Simulation summary

francium sodium sulfide (FrNaS) (space group No. 63) by DFT-r2SCAN → a 7.133 angstrom, unit-cell parameter b 8.537 angstrom, unit-cell parameter c 7.306 angstrom, density ρ 4.152 g cm⁻³, average nearest-neighbor distance ⟨d_NN⟩ 2.907 angstrom, average distance d_avg from Na to the 2 nearest atoms 2.621 angstrom
scandium cobalt indium germanide (Sc3CoIn3Ge2) (space group No. 189) by optPBE-vdW → calculated band gap E_g 0.0 eV
WAl4 (space group P1) by DFT-r2SCAN → near-Fermi-level density of states (DOS, window half-width ≈ 0.4 eV) 0.305 states/eV per atom
Ti6CoCu5 intermetallic (space group No. 35), (010) face, 19.4 Å film by DFT-r2SCAN → average nearest-neighbor distance ⟨d_NN⟩ 2.488 angstrom, distance between the top and bottom atomic planes of the slab 17.30 angstrom, smallest interatomic separation 2.228 angstrom
InGa6As6Sb (space group Cm), neutral Ga vacancy (site 3 of 6), 42-atom cell by DFT-PBEsol (remark: doubtful) → total spin moment per cell 0.278 μB, maximum site-projected spin moment 0.041 μB
YSc2Al (space group P4mm) by DFT-HSE06 (remark: doubtful: it includes the strain energy of another functional's geometry) → E_f -0.2 eV atom⁻¹
Ga5N2As3 (space group No. 5), O_i^{0} defect, 30-atom cell, from the pure elements by DFT (LDA) (remark: doubtful: it includes the strain energy of another functional's geometry) → formation energy E_f -1.7 eV
Rh2Sn intermetallic (space group No. 62), (110) face, 10.0 Å film by DFT-PBEsol → surface energy per unit area 1.9 J m-2
BaSrCl4 (space group R-3m), (11-20) surface, 5.0 Å film by rMS-RPBEl → ionisation energy 6.6 eV
Cd4HgS5 (space group Imm2) by Stillinger-Weber (force field) (remark: without LO-TO splitting) → highest Γ-point phonon frequency 378 1/cm
ordered Hf0.25Zr0.75 (space group No. 25), Zr_i^{0} defect, 32-atom cell, Zr-rich by DFT-r2SCAN → formation energy E_f 3.1 eV
TaMoNiAl intermetallic (space group No. 216), (110) face, 8.7 Å film by DFT-HSE06 → near-Fermi-level density of states (DOS, window half-width ≈ 0.2 eV) 0.391 states/eV per atom
Hf8Sn intermetallic (space group No. 139) by DFT-r2SCAN → calculated band gap E_g 0.0 eV
cesium sodium hydride (CsNa2H3) (space group No. 71), (010) face, 9.5 Å film by HSEsol → calculated minimum vertical band gap 3.877 eV
Au3In intermetallic (space group No. 221), C_i^{0} defect, 32-atom cell, Au-rich by DFT-PBEsol (remark: doubtful) → formation energy E_f 3.8 eV
D4 AgSbTe2 (110) surface, 9.0 Å film by DFT (LDA) (remark: doubtful: the k-mesh, or the interpolation on it, may be too coarse) → work function Φ 4.7 eV
anorpiment (As2S3), Sb_S defect (site 5 of 6), 1 in 24 by r²SCAN+D3(BJ)-ATM → total spin moment per cell 1 μB, maximum site-projected spin moment 0.384 μB
bcc Cr (311) surface, 3.8 Å film by DFT-PBEsol (remark: doubtful) → work function Φ 4.1 eV [measured: Cr (Im-3m): work function 4.5 eV]
L12 Ni3Fe (space group No. 221), Pb_Ni defect, 1 in 24 by DFT-PBEsol → near-Fermi-level density of states (DOS, window half-width ≈ 0.4 eV) 0.947 states/eV per atom, degree of spin polarisation around E_F -61.69 %, maximum site-projected spin moment 2.858 μB
LiCaCoH6 (space group F-43m), (110) surface, 7.1 Å film by vdW-DF-C09 → electron affinity 2.9 eV
palladium platinum silicide (Pd5Pt3Si) (space group No. 44) by SOGGA → cell volume per atom 14 Å^3/atom
3R-CuGaO2, Mn_Cu defect, 14.3% Mn by DFT-r2SCAN → calculated maximum gap around the Fermi energy 0.548 eV, calculated HOMO-LUMO energy gap ΔE_HL 0.000 eV [measured: undoped CuGaO2 (R-3m): band gap 2.55 eV (powder, optical absorption)]
nickel vanadium selenide (NiV2Se4) (space group No. 12), (010) face, 5.0 Å film by DFT-r2SCAN → calculated band gap E_g 0.0 eV
RuCo2Cu2Al5 intermetallic (space group No. 38) by HSE12s → calculated band gap E_g 0.0 eV
chromium germanide (Cr3Ge) (space group No. 223), Ga_Cr defect, 1 in 24 by DFT (LDA) (remark: doubtful: it includes the strain energy of another functional's geometry) → substitutional energy 1.5 eV
beta-TiCu4 (001) surface, 6.4 Å film by DFT-r2SCAN → work function Φ 4.8 eV
tin hafnium bromide (SnHfBr6) (space group No. 12) by r²SCAN+rVV10 → a 6.957 angstrom, unit-cell parameter b 11.42 angstrom, unit-cell parameter c 6.843 angstrom, density ρ 4.959 g cm⁻³, average nearest-neighbor distance ⟨d_NN⟩ 2.646 angstrom, average distance d_avg from Sn to the 6 nearest atoms 2.946 angstrom
HfRhNi2 intermetallic (space group No. 123), Pd_Rh defect, 1 in 8 by DFT-PBEsol → substitutional energy -0.1 eV
Co3Pt4Ni2 intermetallic (space group No. 12), (100) face, 7.8 Å film by DFT-HSE06 → near-Fermi-level density of states (DOS, window half-width ≈ 0.2 eV) 0.282 states/eV per atom, degree of spin polarisation around E_F 1.87 %, maximum site-projected spin moment 2.562 μB
RuCo4Ni intermetallic (space group No. 38), (110) face, 5.3 Å film by DFT-r2SCAN → near-Fermi-level density of states (DOS, window half-width ≈ 0.2 eV) 0.870 states/eV per atom, degree of spin polarisation around E_F -52.78 %, maximum site-projected spin moment 2.172 μB
ScBi3S6 (space group R-3) by DFT-r2SCAN → average high-frequency dielectric constant 9.299, orientationally averaged refractive index in the long-wavelength limit 3.050
TaPtCuZn intermetallic (space group No. 216) by BEEF-vdW → near-Fermi-level density of states (DOS, window half-width ≈ 0.4 eV) 0.397 states/eV per atom